We ran PBEsol on Y₂Pt₃CuAl₂ (P3m1, #156) and found that its volume is 18.0 Å3/atom.
We ran r2SCAN on B3 AlSb and found that its volume is 29.6 Å3/atom. In the lab, it shows a volume of 28.86 Å³/atom (diffraction).
We ran PBEsol on Ca4O3S (I-42m) (at 12 GPa) and found that its volume is 15.2 Å3/atom.
When Pb₂Zn₂BiSbF₂ (P4mm, #99) is calculated with PET-MAD-S 1.6 (machine-learned potential), the volume is 22.2 Å3/atom.
When BaSe₃ (Cmcm, #63) is calculated with r2SCAN, the volume is 34.3 Å3/atom. Experimentally, BaSe3 (P-421m) has a volume of 28.15 Å³/atom (diffraction).
When BaMgHg₂Al₂ (P3̄m1, #164) is calculated with PBEsol, the volume is 24.3 Å3/atom.
When BiTe (Fm3̄m, #225) is calculated with r2SCAN, the volume is 33.8 Å3/atom. Measurements on it find a volume of 33.85 Å³/atom (diffraction).
When zinc-blende MgTe is calculated with OFR2, the volume is 32.9 Å3/atom. Experiment gives MgTe (P63mc) a volume of 33.00 Å³/atom (diffraction).
We ran PBEsol on TaW₂Mo₂C₅ (P3m1, #156) and found that its volume is 10.4 Å3/atom.
When Sn2SeTe (Pmmn) is calculated with SOGGA11, the volume is 28.1 Å3/atom.
When Ba4Po3Te (Pm-3m) is calculated with optPBE-vdW, the volume is 46.2 Å3/atom.
When FePtNi₂ (F222, #22) is calculated with HISS, the volume is 13.3 Å3/atom.
When GeO2 (Pa-3) is calculated with r²SCAN+D3(BJ)-ATM, the volume is 8.6 Å3/atom. In experiments on GeO2 (P42/mnm), the volume is 9.23 Å³/atom (diffraction).
We ran r²SCAN+D3(BJ)-ATM on LaGaOSeS (P2₁/m, #11) and found that its volume is 19.3 Å3/atom.
When Sr₂CrWO₆ double perovskite (I4/m, #87) is calculated with PBEsol, the volume is 11.7 Å3/atom.
When Sr2HfSnO6 (C2/m) is calculated with MACE-MPA-0 (machine-learned potential), the volume is 13.8 Å3/atom.
When Na2SiSeO6 (R3) (+0.75% biaxial strain in the (11-20) plane) is calculated with HSE06, the volume is 10.7 Å3/atom.
When Ag2ZnPbS4 (I-42m) (at 3 GPa) is calculated with optPBE-vdW, the volume is 23.5 Å3/atom.
When Y₃PdAl₃Si₂ (P6̄2m, #189) is calculated with LDA, the volume is 18.5 Å3/atom.
When SiP (R3̄m, #166) is calculated with HSE06+D3(BJ), the volume is 19.1 Å3/atom. Experiment gives SiP (Cmc21) a volume of 20.64 Å³/atom (293 K, diffraction).
We ran LDA on rock-salt ZnO and found that its volume is 9.3 Å3/atom. Experimentally, ZnO (P63mc) has a volume of 11.90 Å³/atom (298 K, diffraction).
When Ti₂WNbC₄ (P4mm, #99) is calculated with r²SCAN+SOC, the volume is 10.5 Å3/atom.
When Ta₂CN (P3m1, #156) is calculated with HSE06, the volume is 13.4 Å3/atom.
We ran r2SCAN on Zr₃NbN₄ (Pm3̄m, #221) and found that its volume is 11.7 Å3/atom.
We ran PBEsol on ordered In₀.₄Ga₀.₆N (I4̄m2, #119) and found that its volume is 12.9 Å3/atom.
When Mg2Zn3O5 (R3m) is calculated with r2SCAN, the volume is 11.8 Å3/atom.
When Sr₂Ni₃ (P3̄m1, #164) is calculated with r2SCAN, the volume is 25.0 Å3/atom.
We ran r2SCAN on Y₂SeSTe (Imm2, #44) and found that its volume is 31.3 Å3/atom.
We ran MACE-MPA-0 (machine-learned potential) on ordered Ga₀.₅Al₀.₅BP₂ (Pm, #6) (-2.4% biaxial strain in the (100) plane) and found that its volume is 15.4 Å3/atom.
When BeMg₄S₃Te₂ (R3m, #160) is calculated with r²SCAN+D3(BJ), the volume is 24.5 Å3/atom.
We ran HSE06 on ordered Zn₀.₂₅Hg₀.₇₅Se₀.₅Te₀.₅ (Cmm2, #35) and found that its volume is 30.6 Å3/atom.
When Cs2ZnSnTe4 (I-42m) is calculated with PET-OMat-S (machine-learned potential), the volume is 40.6 Å3/atom.